DFT results

When BaPd(IO3)4 [P1] is calculated with HSE06+D3, the calculated bandgap energy is 3.94 eV. Measurements on it find a band gap of 1.97 eV (UV-vis diffuse reflectance).

We ran revPBE on Na<sub>2</sub>Zn<sub>3</sub>(SeO<sub>3</sub>)<sub>4</sub> [C2/c, No. 15] and found that its calculated bandgap energy is 3.71 eV.